Calculated properties

compound & space group & case & theory & volume [Å³ per atom] & experiment \\
\hline
Al4 Hf2 La1 & I4/mmm & - & OFR2 & 20.6 & - \\
Ba2 Bi3 & Immm & -1% biaxial strain parallel to (001) & MACE-MPA-0 (machine-learned potential) & 39.1 & unstrained Ba2 Bi3 (Immm): volume = 38.43 Å³/atom (293 K, diffraction) \\
half-Heusler ZrRhSb & - & +1% biaxial strain parallel to (110) & r²SCAN & 21.1 & - \\
In2 Mg1 Sr1 Zn1 & I-4m2 & - & MACE-MPA-0 (machine-learned potential) & 26.8 & - \\
Ir1 Mo3 & Pm-3n & at 2.5 GPa & GGA-PBEsol & 14.9 & - \\
Al1 Ga1 Te3 & R32 & - & r2SCAN+D3(BJ) & 26.9 & - \\
Cd2HgZnS4 & R3m & +2% uniaxial strain along [1-100] & HSE & 24.3 & - \\
Pt2Si & Fm-3m & - & MACE-MPA-0 (machine-learned potential) & 15.6 & Pt2Si (I4/mmm): volume = 15.49 Å³/atom (diffraction) \\
Al2 Te3 & Imm2 & - & GGA-PBEsol & 31.1 & - \\
ordered Mg0.8Zn0.2O & R-3m & -1.6% biaxial strain parallel to (0001) & r²SCAN & 9.1 & - \\
As1 Sc2 Te1 & P6_3/mmc & -3% biaxial strain parallel to (0001) & r²SCAN & 22.0 & - \\
Cs2 F6 In1 Li1 & P-3m1 & - & PET-OMAD-S (machine-learned potential) & 18.3 & - \\
In2NAs & P-4m2 & -0.8% biaxial strain in the (001) plane & LDA & 20.6 & - \\
As1 In3 P2 & P-3m1 & uniaxial strain ε = +0.5% along [0001] & optB88-vdW & 22.3 & - \\
ordered Al0.6Ga0.4Sb0.4As0.6 & Cm & +0.5% biaxial strain parallel to (001) & HISS & 25.0 & - \\
Ba1 Bi2 S4 & R-3m & - & rVV10 & 28.5 & - \\
Ga1 Hf3 N2 & Immm & - & PET-OMAD-S (machine-learned potential) & 14.1 & - \\
Mo3 S3 Se2 Te1 & Cm & +1.5% biaxial strain parallel to (001) & MACE-MPA-0+D3(BJ) (machine-learned potential) & 20.2 & - \\
Ga1 Ru1 Sr2 & R3m & -1.5% biaxial strain parallel to (0001) & GGA-PBEsol & 31.1 & - \\
ε-Ag3Sn & - & -1% biaxial strain parallel to (001) & GGA-PBEsol & 18.0 & unstrained Ag3Sn (Pmmn): volume = 18.49 Å³/atom (diffraction) \\
In1 S1 Se1 & P2_1/c & - & PBEsol+D3(BJ) & 24.0 & - \\
Mo1 O4 Zn1 & P2/c & - & LC-ωPBE & 10.9 & Mo1 O4 Zn1 (P-1): volume = 14.27 Å³/atom (diffraction) \\
Ti2 Zn1 & P-62m & - & r²SCAN & 16.1 & - \\
B1 In4 N4 Sb1 & R3m & at 3 GPa & MACE-MPA-0 (machine-learned potential) & 16.7 & - \\
BaAlGeF & P4/nmm & - & HSE03 & 22.2 & - \\
Br2 Ca3 I1 P1 & P4/mmm & - & GGA-PBEsol & 29.4 & - \\
Ag1 Sr2 & Pnnm & at 1 GPa & LDA & 37.8 & - \\
B1 Nb1 Se1 & R-3m & - & r2SCAN+D3(BJ) & 15.0 & - \\
Ba2 La2 O5 & C2/m & - & r²SCAN & 19.7 & - \\
Ga3 Ge2 Ir1 Mg3 & P-62m & - & HSE & 17.6 & - \\
Ce1 Rb1 S2 & R-3m & uniaxial strain ε = +2.4% along [1-100] & GGA-PBEsol & 28.8 & unstrained Ce1 Rb1 S2 (R-3m): volume = 29.77 Å³/atom (293 K, diffraction) \\
ordered AlP0.25As0.25Sb0.5 & Amm2 & - & PET-OMAD-S (machine-learned potential) & 25.1 & - \\